Computed values

Q: What does DFT (PBEsol) give for VPtTe4 (space group No. 10) (biaxial ε_∥ = +2.4%, (001) plane)?
A: The lattice constant a is 5.838 Å, the b lattice parameter is 3.920 Å, the c is 6.673 Å, the crystallographic density D_x is 8.226 g/cm³, the average distance from each atom to its closest neighbor is 2.691 Å and the shortest V–X distance (X in the first shell) is 2.678 Å.

Q: What does DFT (PBE) give for thallium bismuth disulfide (TlBiS2) (space group No. 166)?
A: The lattice constant a is 4.156 Å, the c is 22.33 Å, the crystallographic density D_x is 7.120 g/cm³ and the average distance from each atom to its closest neighbor is 2.956 Å.
As measured, it has a = 4.104, c = 21.872 Å (295 K, diffraction).

Q: What does DFT (PBEsol) give for Rb2Mg8YLuSb8 (space group No. 12)?
A: The lattice constant a is 15.22 Å, the b lattice parameter is 9.316 Å, the c is 11.07 Å, the crystallographic density D_x is 4.595 g/cm³, the average distance from each atom to its closest neighbor is 2.907 Å and the conventional unit cell angle β is 132.4 deg.

Q: What does DFT (PBEsol) give for TiBi2AlO6 (space group R-3) (+1.2% biaxial strain in the (0001) plane)?
A: The lattice constant a is 5.607 Å, the c is 12.78 Å, the crystallographic density D_x is 8.430 g/cm³, the average distance from each atom to its closest neighbor is 2.039 Å, the shortest Ti–X distance (X in the first shell) is 2.024 Å and the d_max from Ti to its first coordination shell is 2.024 Å.

Task: estimate the DFT (PBEsol) result for WMo2CrN4 (space group No. 156).
Answer: lattice constant a 2.793 Å, c 11.13 Å, crystallographic density D_x 10.68 g/cm³, average distance from each atom to its closest neighbor 2.101 Å, shortest Cr–X distance (X in the first shell) 2.034 Å and d_max from Cr to its first coordination shell 2.052 Å

Task: estimate the DFT (PBE) result for HfZrC2 (space group R-3m).
Answer: lattice constant a 3.309 Å, c 16.20 Å, crystallographic density D_x 9.525 g/cm³ and average distance from each atom to its closest neighbor 2.334 Å

Task: estimate the DFT (PBEsol) result for a sheet of ZrTiSnSe6.
Answer: lattice constant a 3.691 Å, b lattice parameter 19.35 Å, average distance from each atom to its closest neighbor 2.589 Å and height difference Δz between the highest and lowest atoms 3.358 Å

Q: What does DFT (PBEsol) give for Rb2KVF6 (space group Fm-3m) (-1.2% uniaxial strain along [111])?
A: The lattice constant a is 8.838 Å, the crystallographic density D_x is 3.608 g/cm³, the average distance from each atom to its closest neighbor is 2.220 Å, the shortest Rb–X distance (X in the first shell) is 3.085 Å, the d_max from Rb to its first coordination shell is 3.155 Å and the mean transverse strain ε_trans is 0.490 %.
Experiment gives unstrained Rb2KVF6 (Fm-3m) a = 8.855 Å. Experiment gives unstrained Rb2KVF6 (elpasolite, Fm-3m) a density of 3.59 g/cm³ (powder).

Q: What does DFT (PBE) give for Hf2ZrBC2 (space group No. 156) (+2% axial strain in the [0001] direction)?
A: The lattice constant a is 3.300 Å, the c is 8.481 Å, the crystallographic density D_x is 10.03 g/cm³, the average distance from each atom to its closest neighbor is 2.348 Å, the shortest C–X distance (X in the first shell) is 2.316 Å and the d_max from C to its first coordination shell is 2.347 Å.

Q: What does DFT (PBEsol) give for Pt3PdSi2 (space group No. 38) (biaxial ε_∥ = +2%, (010) plane)?
A: The lattice constant a is 7.311 Å, the b lattice parameter is 10.84 Å, the c is 6.560 Å, the crystallographic density D_x is 14.33 g/cm³, the average distance from each atom to its closest neighbor is 2.418 Å and the shortest Pd–X distance (X in the first shell) is 2.488 Å.

Q: What does DFT-LDA give for In5GaP6 (space group No. 6)?
A: The lattice constant a is 7.058 Å, the b lattice parameter is 4.071 Å, the c is 9.982 Å, the crystallographic density D_x is 4.803 g/cm³, the average distance from each atom to its closest neighbor is 2.461 Å and the conventional unit cell angle β is 90.06 deg.

Q: What does DFT (PBE) give for InGaPSb (space group P3m1) (+1.2% biaxial strain in the (0001) plane)?
A: The lattice constant a is 4.341 Å, the c is 7.031 Å, the crystallographic density D_x is 4.880 g/cm³, the average distance from each atom to its closest neighbor is 2.530 Å, the shortest Sb–X distance (X in the first shell) is 2.677 Å and the d_max from Sb to its first coordination shell is 2.872 Å.

Q: What does DFT (PBE) give for CaAl2Si2 (space group No. 164) (biaxial ε_∥ = +2%, (0001) plane)?
A: The lattice constant a is 4.241 Å, the c is 6.998 Å, the crystallographic density D_x is 2.288 g/cm³, the average distance from each atom to its closest neighbor is 2.654 Å, the shortest Si–X distance (X in the first shell) is 2.550 Å and the d_max from Si to its first coordination shell is 2.591 Å.
Measurements on unstrained CaAl2Si2 (trigonal CaAl2Si2-type, P-3m1) find a = 4.137, c = 7.131 Å (298 K, single crystal X-ray diffraction).

Q: What does DFT (PBE) give for ZnIn2SnO6 (space group No. 187)?
A: The lattice constant a is 3.548 Å, the c is 12.07 Å, the crystallographic density D_x is 6.434 g/cm³, the average distance from each atom to its closest neighbor is 2.063 Å, the shortest Sn–X distance (X in the first shell) is 1.991 Å and the d_max from Sn to its first coordination shell is 2.048 Å.

Task: estimate the DFT (PBEsol) result for HfTiMo2 (space group P2/m).
Answer: lattice constant a 2.875 Å, b lattice parameter 4.342 Å, c 5.368 Å, crystallographic density D_x 10.47 g/cm³, average distance from each atom to its closest neighbor 2.689 Å and conventional unit cell angle β 98.15 deg

Task: estimate the DFT (PBEsol) result for ordered Ge0.25Si0.75C (space group No. 160) (under 15 GPa).
Answer: lattice constant a 2.858 Å, c 34.27 Å, crystallographic density D_x 4.212 g/cm³ and average distance from each atom to its closest neighbor 1.791 Å